| formula | symmetry | case | experiment | functional | result |
|---|---|---|---|---|---|
| beta-K2SO4-type dibarium silicate | - | at a pressure of 8 GPa | Ba2SiO4 (Pnma): a = 7.507, b = 5.811, c = 10.22 Å (powder XRD, on the paper's own axes); Ba2SiO4 (Pnma) at ambient pressure: density 5.48 g/cm³ (Eu2+-activated phosphor) | DFT (PBEsol) | lattice constant a 7.366 Å; unit-cell edge length b 5.591 Å; lattice parameter c 9.870 Å; ρ_calc 5.993 g cm⁻³; mean nearest-neighbor separation 1.911 Å; minimum first-shell distance around Ba 2.605 Å |
| wurtzite GaP | P63mc | +2.4% uniaxial strain along [11-20] | GaP (P63mc): a = 3.839, c = 6.34 Å (nanostructure, powder X-ray diffraction); unstrained GaP (zincblende, F-43m): density 4.13 g/cm³ (300 K) | DFT (PBE) | lattice constant a 3.885 Å; lattice parameter c 6.375 Å; ρ_calc 3.953 g cm⁻³; mean nearest-neighbor separation 2.382 Å; minimum first-shell distance around P 2.382 Å; longest P–neighbour distance in the first coordination sphere 2.403 Å |
| Co₃Ni₂Si₁₀ | Immm, #71 | - | - | r2SCAN meta-GGA | lattice constant a 3.764 Å; unit-cell edge length b 5.328 Å; lattice parameter c 18.86 Å; ρ_calc 5.049 g cm⁻³; mean nearest-neighbor separation 2.282 Å; minimum first-shell distance around Ni 2.307 Å |
| PbGeP2 | P3m1 | -2.4% biaxial strain in the (0001) plane | - | r²SCAN+D3(BJ) | lattice constant a 3.709 Å; lattice parameter c 8.748 Å; ρ_calc 5.445 g cm⁻³; mean nearest-neighbor separation 2.387 Å; minimum first-shell distance around P 2.284 Å; longest P–neighbour distance in the first coordination sphere 2.369 Å |
| In₂CS | R3m, #160 | biaxial ε∥ = -2%, (0001) plane | - | DFT (PBEsol) | lattice constant a 3.719 Å; lattice parameter c 20.04 Å; ρ_calc 5.681 g cm⁻³; mean nearest-neighbor separation 2.252 Å; minimum first-shell distance around C 2.144 Å; longest C–neighbour distance in the first coordination sphere 2.193 Å |
| Co₂NiSi₆ | C2/m, #12 | Immm-type ordering | - | DFT (PBEsol) | lattice constant a 6.523 Å; unit-cell edge length b 11.28 Å; lattice parameter c 3.769 Å; ρ_calc 5.059 g cm⁻³; mean nearest-neighbor separation 2.297 Å |
| 2H-copper(I) gallium oxide | P6₃/mmc, #194 | biaxial ε∥ = +0.8%, (0001) plane | unstrained CuGaO2 (R-3m): density 6.034 g/cm³ (X-ray) | DFT (PBE) | lattice constant a 3.046 Å; lattice parameter c 11.53 Å; ρ_calc 5.925 g cm⁻³; mean nearest-neighbor separation 1.911 Å; minimum first-shell distance around Ga 2.028 Å; longest Ga–neighbour distance in the first coordination sphere 2.028 Å |
| Heusler FeCo2In | Fm-3m | -2% uniaxial strain along [111] | unstrained FeCo2In (Fm-3m): a = 5.716 Å (diffraction) | DFT (PBEsol) | lattice constant a 5.865 Å; ρ_calc 9.502 g cm⁻³; mean nearest-neighbor separation 2.487 Å; minimum first-shell distance around In 2.516 Å; longest In–neighbour distance in the first coordination sphere 2.548 Å; ⟨ε⊥⟩ 0.546 % |
| VW2 | Fmmm | - | - | DFT (PBEsol) | lattice constant a 3.099 Å; unit-cell edge length b 4.429 Å; lattice parameter c 12.98 Å; ρ_calc 15.60 g cm⁻³; mean nearest-neighbor separation 2.629 Å; minimum first-shell distance around W 2.629 Å |
| LaMnAu2 | P4/mmm | - | - | DFT (PBEsol) | lattice constant a 3.332 Å; lattice parameter c 7.226 Å; ρ_calc 12.17 g cm⁻³; mean nearest-neighbor separation 2.871 Å; minimum first-shell distance around Mn 2.760 Å; longest Mn–neighbour distance in the first coordination sphere 2.760 Å |
| NbWMoC3 | P3m1 | - | - | DFT (PBE) | lattice constant a 2.959 Å; lattice parameter c 8.566 Å; ρ_calc 10.45 g cm⁻³; mean nearest-neighbor separation 2.207 Å |
| WO₃ (tungstia) | P-42₁m, #113 | biaxial ε∥ = +2.4%, (001) plane | unstrained WO3 (P21/c): density 7.16 g/cm³ (crystalline, approximate) | r2SCAN meta-GGA | lattice constant a 7.773 Å; lattice parameter c 3.756 Å; ρ_calc 6.786 g cm⁻³; mean nearest-neighbor separation 1.814 Å; minimum first-shell distance around O 1.785 Å; longest O–neighbour distance in the first coordination sphere 2.116 Å |
| MgMn6Sn6 | P6/mmm | no spin | MgMn6Sn6 (P6/mmm): a = 5.524, c = 9.037 Å (single crystal, XRD) | DFT (PBE) | lattice constant a 5.310 Å; lattice parameter c 8.870 Å; ρ_calc 8.174 g cm⁻³; mean nearest-neighbor separation 2.705 Å |
| BiInO2Te | I4mm | - | - | DFT-LDA | lattice constant a 3.809 Å; lattice parameter c 12.57 Å; ρ_calc 8.806 g cm⁻³; mean nearest-neighbor separation 2.425 Å |
| ordered BaZr₀.₅Ti₀.₅O₃ | P4mm, #99 | - | - | DFT (PBE) | lattice constant a 5.797 Å; lattice parameter c 4.235 Å; ρ_calc 5.947 g cm⁻³; mean nearest-neighbor separation 2.154 Å |
| Cr₉GaGeSi | Pmm2, #25 | - | - | DFT (PBE) | lattice constant a 4.561 Å; unit-cell edge length b 4.561 Å; lattice parameter c 13.69 Å |